{"compound": "BaTa2S4", "space_group": "Pmm2, orthorhombic", "method": "r2SCAN+rVV10", "average volume per atom [Å³/atom]": 21.8}
{"compound": "RbLuO2", "space_group": "R-3m, rhombohedral", "method": "r2SCAN+rVV10", "average volume per atom [Å³/atom]": 16.0, "experiment": "volume = 15.98 Å³/atom (diffraction)"}
{"compound": "Ac4BiSb3O4", "space_group": "Cm, monoclinic", "method": "r2SCAN+rVV10", "average volume per atom [Å³/atom]": 25.8}
{"compound": "CsBiPtO3", "space_group": "C2/m, monoclinic", "method": "DFT-r2SCAN", "average volume per atom [Å³/atom]": 24.5}
{"compound": "BaGa2Si2", "space_group": "I4/mmm, tetragonal", "method": "DFT-PBE", "average volume per atom [Å³/atom]": 21.9}
{"compound": "BaZrN2", "space_group": "P4/nmm, tetragonal", "method": "DFT-r2SCAN", "average volume per atom [Å³/atom]": 18.3}
{"compound": "BeInGaSe4", "space_group": "I-4", "method": "DFT-r2SCAN", "average volume per atom [Å³/atom]": 24.1}
{"compound": "TlAs", "space_group": "Fm-3m, cubic", "method": "DFT-r2SCAN", "average volume per atom [Å³/atom]": 24.9}
{"compound": "ilmenite-type AgSbO3", "method": "r2SCAN+rVV10", "average volume per atom [Å³/atom]": 13.6, "experiment": "AgSbO3 (Fd-3m): volume = 13.44 Å³/atom (298 K, diffraction)"}
{"compound": "BaPd2Bi2", "space_group": "P4/nmm, tetragonal", "method": "DFT-r2SCAN", "average volume per atom [Å³/atom]": 26.6}
{"compound": "RhIrBeB2", "space_group": "P4/nmm, tetragonal", "method": "DFT-r2SCAN", "average volume per atom [Å³/atom]": 9.8}
{"compound": "MgHSCl", "space_group": "Pmn2_1, orthorhombic", "method": "DFT-r2SCAN", "average volume per atom [Å³/atom]": 17.5}
{"compound": "Sr(ClO2)2", "space_group": "C2/m", "method": "r2SCAN+rVV10", "average volume per atom [Å³/atom]": 14.9, "experiment": "Sr(ClO2)2 (Ccce): volume = 16.28 Å³/atom (293 K, diffraction)"}
{"compound": "AgAu3Bi2", "space_group": "R-3m, rhombohedral", "method": "DFT-r2SCAN", "average volume per atom [Å³/atom]": 21.6}
{"compound": "Sn9P8S", "space_group": "I4/mmm, tetragonal", "method": "DFT-PBEsol", "average volume per atom [Å³/atom]": 21.1}
{"compound": "TiSiO4", "space_group": "I-4", "method": "DFT-r2SCAN", "average volume per atom [Å³/atom]": 19.9}
{"compound": "PbIF", "space_group": "P4/nmm", "method": "r2SCAN+rVV10", "average volume per atom [Å³/atom]": 26.3, "experiment": "volume = 26.33 Å³/atom (293 K, diffraction)"}
{"compound": "LaLuS3", "space_group": "Pnma, orthorhombic", "method": "DFT-r2SCAN", "average volume per atom [Å³/atom]": 24.4}
{"compound": "BaCaGa4O8", "space_group": "Imm2", "method": "DFT-r2SCAN", "average volume per atom [Å³/atom]": 13.9, "experiment": "volume = 14.01 Å³/atom (293 K, diffraction)"}
{"compound": "K2YScO4", "space_group": "P2/c", "method": "DFT-r2SCAN", "average volume per atom [Å³/atom]": 14.8}
{"compound": "Li4CdP2", "space_group": "P-4m2, tetragonal", "method": "r2SCAN+rVV10", "average volume per atom [Å³/atom]": 15.4}
{"compound": "P4S", "space_group": "Pmmn", "method": "r2SCAN+rVV10", "average volume per atom [Å³/atom]": 22.3}
{"compound": "CuAuH2S2", "space_group": "P2/c, monoclinic", "method": "r2SCAN+D4", "average volume per atom [Å³/atom]": 16.5}
{"compound": "demicheleite-(Br) (BiSBr)", "method": "vdW-DF-cx", "average volume per atom [Å³/atom]": 26.7, "experiment": "volume = 26.00 Å³/atom (diffraction)"}
{"compound": "LaZn4", "space_group": "I4/mmm, tetragonal", "method": "DFT-r2SCAN", "average volume per atom [Å³/atom]": 19.4, "experiment": "LaZn4 (Cmcm): volume = 20.01 Å³/atom (296 K, diffraction)"}
{"compound": "LaNiNH", "space_group": "P4_2/mmc, tetragonal", "method": "DFT-r2SCAN", "average volume per atom [Å³/atom]": 12.6}
{"compound": "hexagonal K3Bi", "space_group": "P6_3/mmc, hexagonal", "method": "r2SCAN+rVV10", "average volume per atom [Å³/atom]": 44.1, "experiment": "volume = 45.17 Å³/atom (diffraction)"}
{"compound": "PdIBr", "space_group": "Pmn21", "method": "HSE06+D3", "average volume per atom [Å³/atom]": 29.6}
{"compound": "CeNiAsN", "space_group": "P4/nmm, tetragonal", "method": "DFT-r2SCAN", "average volume per atom [Å³/atom]": 16.3}
{"compound": "LiCu5P2", "space_group": "Immm", "method": "DFT-r2SCAN", "average volume per atom [Å³/atom]": 13.4}
{"compound": "Cu2SiTe3", "space_group": "Imm2", "method": "r2SCAN+rVV10", "average volume per atom [Å³/atom]": 25.6}
{"compound": "SrYRh4", "space_group": "F-43m, cubic", "method": "DFT-r2SCAN", "average volume per atom [Å³/atom]": 18.2}